First-principles data

crystal; symmetry; system; observed; method; remark; result
ScTiRu2; P4/mmm; -; -; DFT (PBEsol); -; "density of states N(E) averaged over approximately EF ± 0.4 eV 0.504 states/eV per atom; Hill shear modulus 90.45 GPa; Young's modulus (Voigt–Reuss–Hill average) 235.0 GPa; maximum zone-centre vibrational frequency of the computational cell 318.3 cm⁻¹; Poisson's ratio νH in the Hill approximation 0.299; longitudinal sound speed in the polycrystalline material 6.203 km/s"
OsP2; Immm; -; -; r2SCAN meta-GGA; -; "density of states N(E) averaged over approximately EF ± 0.4 eV 0.425 states/eV per atom; unscreened plasma energy averaged over polarisation directions 7.039 eV; orientationally averaged ρλ figure of merit 9.480 10⁻¹⁶ Ω m²"
hexagonal MgNa5; P-62m, hexagonal; -; -; DFT-LDA; -; "density of states N(E) averaged over approximately EF ± 0.4 eV 0.452 states/eV per atom; ΔH_mix from the P63/mmc end members Na and Mg 52.86 meV atom⁻¹"
tetragonal IrHf2; I4/mcm, tetragonal; -; -; r2SCAN meta-GGA; -; density of states N(E) averaged over approximately EF ± 0.4 eV 0.840 states/eV per atom
B2 PdSc; -; -; -; r2SCAN meta-GGA; -; density of states N(E) averaged over approximately EF ± 0.4 eV 0.637 states/eV per atom
fcc Sr; -; -; -; DFT (PBE); doubtful: the average over energy may be far from the value at the Fermi level itself, and can even change the other way; density of states N(E) averaged over approximately EF ± 0.4 eV 1.274 states/eV per atom
Mo; Im-3m; -; -; LAK; -; density of states N(E) averaged over approximately EF ± 0.4 eV 0.582 states/eV per atom
Pd; Fm-3m; -; -; DFT-LDA; -; density of states N(E) averaged over approximately EF ± 0.4 eV 1.715 states/eV per atom
tetragonal PbCa; P4/mmm, tetragonal; -; -; WC; -; density of states N(E) averaged over approximately EF ± 0.4 eV 0.443 states/eV per atom
B2 AlNi; Pm-3m, cubic; -; -; r2SCAN meta-GGA; -; density of states N(E) averaged over approximately EF ± 0.4 eV 0.408 states/eV per atom
TaW3; Fm-3m; -; -; DFT-LDA; -; "density of states N(E) averaged over approximately EF ± 0.4 eV 0.396 states/eV per atom; ΔH_mix from the Im-3m end members W and Ta -99.24 meV atom⁻¹"
rock-salt TaC; Fm-3m, cubic; -; -; DFT (PBE); doubtful; density of states N(E) averaged over approximately EF ± 0.4 eV 0.318 states/eV per atom
tetragonal Al2RuCo; P4/mmm, tetragonal; 1/1 SL; -; DFT (PBEsol); doubtful; density of states N(E) averaged over approximately EF ± 0.4 eV 0.575 states/eV per atom
B2 RuTi; -; -; -; r2SCAN meta-GGA; -; density of states N(E) averaged over approximately EF ± 0.4 eV 0.251 states/eV per atom
fcc Al; -; -; -; LAK; doubtful; density of states N(E) averaged over approximately EF ± 0.4 eV 0.372 states/eV per atom
pyrite-type RhSe2; -; fixed OsSe2 cell; -; DFT (PBE); -; density of states N(E) averaged over approximately EF ± 0.4 eV 0.659 states/eV per atom
cubic VNb; Pm-3m, cubic; -; VNb (alloy, Im-3m): shear modulus = 39.7 GPa (Hill average of constants from in-situ neutron diffraction), Young's modulus = 109.7 GPa (Hill average of constants from in-situ neutron diffraction), Poisson's ratio = 0.381 (Hill average of constants from in-situ neutron diffraction); DFT (PBEsol); -; "density of states N(E) averaged over approximately EF ± 0.4 eV 1.544 states/eV per atom; Hill shear modulus 19.39 GPa; Young's modulus (Voigt–Reuss–Hill average) 56.22 GPa; maximum zone-centre vibrational frequency of the computational cell 246.8 cm⁻¹; ΔH_mix from the Im-3m end members V and Nb 57.93 meV atom⁻¹; Poisson's ratio νH in the Hill approximation 0.450"
rhombohedral CdBa; R-3m, rhombohedral; -; -; DFT (PBEsol); -; "density of states N(E) averaged over approximately EF ± 0.4 eV 0.814 states/eV per atom; Hill shear modulus 14.68 GPa; Young's modulus (Voigt–Reuss–Hill average) 36.60 GPa; elastic constant C11 46.89 GPa; elastic constant C12 14.04 GPa; elastic constant C13 10.84 GPa"
rhombohedral GaAlAu; R-3m, rhombohedral; 2/2 SL; -; DFT (PBEsol); -; "density of states N(E) averaged over approximately EF ± 0.4 eV 0.290 states/eV per atom; Hill shear modulus 29.87 GPa; Young's modulus (Voigt–Reuss–Hill average) 81.82 GPa; unscreened plasma energy averaged over polarisation directions 7.781 eV; in-plane Drude plasma frequency 7.800 eV; intraband plasma energy for polarisation parallel to the c axis 7.744 eV"
cubic In3ZrN4; Pm-3m, cubic; -; -; DFT (PBE); -; "density of states N(E) averaged over approximately EF ± 0.4 eV 0.259 states/eV per atom; excess enthalpy over a mechanical mixture of Fm-3m ZrN and Fm-3m InN 134.5 meV atom⁻¹"
rhombohedral Bi; -; -; -; DFT (PBEsol); doubtful; density of states N(E) averaged over approximately EF ± 0.4 eV 0.194 states/eV per atom
Cr3Si-type Nb3Sb; -; -; -; DFT (PBEsol); doubtful; density of states N(E) averaged over approximately EF ± 0.4 eV 0.575 states/eV per atom
hexagonal close-packed Na; -; -; -; DFT (PBE); -; "density of states N(E) averaged over approximately EF ± 0.4 eV 0.463 states/eV per atom; ΔE vs. BCC -1.60 meV atom⁻¹"
cubic Rh3Pd; Pm-3m, cubic; -; -; DFT (PBEsol); -; "density of states N(E) averaged over approximately EF ± 0.4 eV 1.649 states/eV per atom; Hill shear modulus 129.0 GPa; Young's modulus (Voigt–Reuss–Hill average) 334.0 GPa; maximum zone-centre vibrational frequency of the computational cell 237.0 cm⁻¹; ΔH_mix from the Fm-3m end members Pd and Rh 93.97 meV atom⁻¹; Poisson's ratio νH in the Hill approximation 0.294"
cubic Ta3HfC4; Pm-3m, cubic; -; -; TPSS; -; density of states N(E) averaged over approximately EF ± 0.4 eV 0.281 states/eV per atom
hexagonal MgLi7; P-6m2, hexagonal; -; -; revPBE; -; density of states N(E) averaged over approximately EF ± 0.4 eV 0.453 states/eV per atom
osbornite (TiN); -; -; -; SCAN; -; density of states N(E) averaged over approximately EF ± 0.4 eV 0.400 states/eV per atom
tetragonal Al2OsNi; P4/mmm, tetragonal; -; -; WC; -; density of states N(E) averaged over approximately EF ± 0.4 eV 0.287 states/eV per atom
tetragonal TiTaC2; P4/nmm, tetragonal; 2/2 SL; -; DFT (PBEsol); -; density of states N(E) averaged over approximately EF ± 0.4 eV 0.264 states/eV per atom
AlB2-type ZrB2; -; -; shear modulus = 225 GPa (ceramic), Young's modulus = 495 GPa (hexagonal, orientation average from single-crystal elastic constants), C11 = 568 GPa (hexagonal), C12 = 56.9 GPa (single crystal, 300 K), C13 = 120.5 GPa (single crystal, 300 K); DFT (PBEsol); -; "density of states N(E) averaged over approximately EF ± 0.4 eV 0.093 states/eV per atom; Hill shear modulus 240.6 GPa; Young's modulus (Voigt–Reuss–Hill average) 546.7 GPa; elastic constant C11 584.5 GPa; elastic constant C12 58.99 GPa; elastic constant C13 130.5 GPa"
beta-AlCo; -; -; Young's modulus = 294 GPa (B2); DFT (PBEsol); -; "density of states N(E) averaged over approximately EF ± 0.4 eV 0.489 states/eV per atom; Hill shear modulus 123.8 GPa; Young's modulus (Voigt–Reuss–Hill average) 306.4 GPa; elastic constant C11 316.1 GPa; elastic constant C12 133.2 GPa; elastic constant C44 151.7 GPa"
cubic Li3K; Fm-3m, cubic; -; -; SCAN; -; density of states N(E) averaged over approximately EF ± 0.4 eV 0.536 states/eV per atom